First-principles data

Compound & Space group & Case & Theory & Remark & Calculated electronic band gap [eV] & experiment \\
\hline
ordered Hf$_{0.5}$Ti$_{0.5}$O$_{2}$ & - & (001)-oriented film, around 7 Å in thickness, indices relative to the ordered structure's axes, outermost O exchanged for Se & hybrid DFT (HSE06) & - & 2.18 & - \\
Ba$_{4}$Cl$_{5}$F$_{3}$ & Pm, #6 & - & HSE06@PBE & - & 6.58 & - \\
CaMgMoO8W & #82 & - & HSE06@PBE & - & 4.93 & - \\
Hf$_{2}$TaNbTe$_{8}$ & C2/m, #12 & - & r²SCAN+D3(BJ) & - & 0.00 & - \\
SiO2 & I-4 & (110) surface, 18.8 Å film & DFT-PBE & - & 3.77 & bulk SiO2 (quartz, P3121): band gap 9.0 eV (approximate) \\
ordered BeSe$_{0.5}$S$_{0.5}$ & P$\bar{4}$m2, #115 & - & HSE06@PBE & - & 3.40 & - \\
HfC (hafnium carbide) & P6$_{3}$mc, #186 & (10$\bar{1}$0)-oriented surface, film 9.8 angstroms in thickness & hybrid DFT (HSE06) & doubtful: the step to a band edge, which was taken from another method's bands, may not hold here & 0.41 & - \\
collapsed tetragonal Ca122(1 0 1) & I4/mmm, #139 & film 11.0 angstroms in thickness & DFT-PBEsol & doubtful & 0.00 & - \\
GaAl$_{2}$As$_{3}$(1 0 0) & Imm2, #44 & film 6.0 angstroms in thickness & PW91 & - & 0.28 & - \\
thortveitite-type cadmium pyroarsenate & - & - & DFT (LDA) & - & 1.48 & - \\
delafossite AgRhO2 & R-3m & (11-20) surface, 6.2 Å film & hybrid DFT (HSE06) & - & 1.33 & bulk AgRhO2 (R-3m): band gap 1.7 eV (powder, diffuse reflectance) \\
ordered PbS$_{0.5}$Te$_{0.5}$ & R$\bar{3}$m, #166 & - & LAK & - & 1.16 & - \\
InGa$_{2}$Sb$_{3}$(0 1 0) & Imm2, #44 & film 20.2 angstroms in thickness & DFT-PBE & - & 0.24 & - \\
rock-salt AlSb & Fm-3m & - & DFT-PBE & - & 0.00 & AlSb (phase not stated): band gap 1.6 eV (indirect, approximate absorption edge, optical absorption) \\
Cd$_{2}$ZnS$_{2}$Se(11$\bar{2}$0) & P3m1, #156 & film 4.1 angstroms in thickness & DFT-PBE & - & 2.18 & - \\
In$_{2}$AlP$_{3}$ & P3m1, #156 & - & hybrid DFT (HSE06) & - & 1.92 & - \\
monoclinic GaAlO$_{3}$(0 0 1) & - & film 11.2 angstroms in thickness & HSE06@PBE & - & 3.12 & GaAlO3 (alloy, R-3c): band gap 6.45 eV (film, XPS energy-loss onset) \\
delafossite CuInO2 & R-3m & (11-20) surface, 6.7 Å film & DFT-PBE & - & 0.29 & - \\
YNbO$_{4}$ (yttrium niobate) & P2/c, #13 & (0 0 1)-oriented surface, film 10.5 angstroms in thickness & PW91 & - & 3.44 & bulk YNbO4 (monoclinic fergusonite, C2/c): band gap 4.56 eV (powder, 300 K, diffuse reflectance) \\
HfGeSi$_{2}$N$_{4}$O$_{2}$ & P1, #1 & - & DFT-PBE & - & 3.65 & - \\
Y$_{2}$Hf$_{2}$O$_{7}$ (yttrium hafnate) & C2/m, #12 & - & DFT (LDA) & - & 4.29 & - \\
Bi$_{2}$O$_{2}$Se (bismuth oxyselenide) & I4/mmm, #139 & (1 0 1)-oriented surface, film 11.1 angstroms in thickness & DFT-PBEsol & - & 1.33 & - \\
InGaO$_{3}$(0001) & R$\bar{3}$, #148 & film 18.8 angstroms in thickness & PBE+D3(BJ) & - & 1.74 & bulk InGaO3 (β-Ga2O3 type, C2/m): band gap 3.3 eV (approximate) \\
SnGe$_{2}$Si$_{9}$ & Cm, #8 & - & DFT (r2SCAN) & - & 0.61 & - \\
Bi$_{2}$Sb$_{2}$SeTe$_{5}$ & P2/m, #10 & - & PBE+D3(BJ) & - & 0.00 & - \\
AuCu$_{3}$O$_{2}$ & R$\bar{3}$m, #166 & - & WC & doubtful: the gap is so narrow that the bands may be crossed or inverted & 0.10 & - \\
ordered AlP$_{0.5}$As$_{0.5}$(1 0 0) & P$\bar{4}$m2, #115 & film 6.0 angstroms in thickness & hybrid DFT (HSE06) & - & 0.97 & - \\
LiCu2F5 & Cmcm & (001) surface, 4.9 Å film & DFT (r2SCAN) & - & 1.30 & - \\
CoNi3GeSi3 & Imm2 & - & AM05 & - & 0.00 & - \\
Sn$_{2}$Ge$_{3}$SeTe$_{4}$(0 1 0) & Cm, #8 & film 4.2 angstroms in thickness & DFT-PBE & doubtful: the k-mesh, or the interpolation on it, may be too coarse & 0.57 & - \\
WRh$_{3}$(0001) & P6$_{3}$/mmc, #194 & film 6.5 angstroms in thickness & BLYP & - & 0.00 & - \\
chalcopyrite CuAlS2 & I-42d & (110) surface, 5.6 Å film & DFT (r2SCAN) & - & 1.33 & bulk CuAlS2 (I-42d): band gap 3.4 eV \\